DFT results

| Formula | Space group | System | Functional | V/N [Å^3/atom] | lab value |
|---|---|---|---|---|---|
| Ru4CoAl5 | P4/mmm | - | PET-OMat-S (machine-learned potential) | 13 | - |
| ZnRuAs | P4/nmm | - | LDA | 15 | - |
| Cs2AgTaSe4 | Fddd | uniaxially strained by +1% along [010] | PBEsol | 34 | - |
| Pb2GeSn | P3m1 | -2.4% biaxial strain in the (0001) plane | PET-OMat-S (machine-learned potential) | 36 | - |
| Cs2FeGeTe4 | I-42m | - | HSE06 | 39 | - |
| MgScGa6 | P4/mmm | - | PBEsol | 17 | - |
| Zn2YSnN | P4/mmm | - | r²SCAN | 18 | - |
| GaSe | C2/m | - | r2SCAN+D3(BJ) | 25 | GaSe (P63/mmc): volume = 24.13 Å³/atom (diffraction) |